Computed values

Formula; Space group; Method; Theoretical band gap [eV]; experiment
cubic perovskite SnSrO3; -; DFT (r2SCAN); 2.16; SnSrO3 (Pnma): band gap 4.16 eV
BaB2S4; Cc; r2SCANh; 3.66; -
AgIn5Se8; P-42m; hybrid DFT (HSE06); 1.18; band gap 1.1 eV (polycrystal, UV-vis absorption edge)
Zn4MgSe5; I-4; hybrid DFT (HSE06); 2.65; -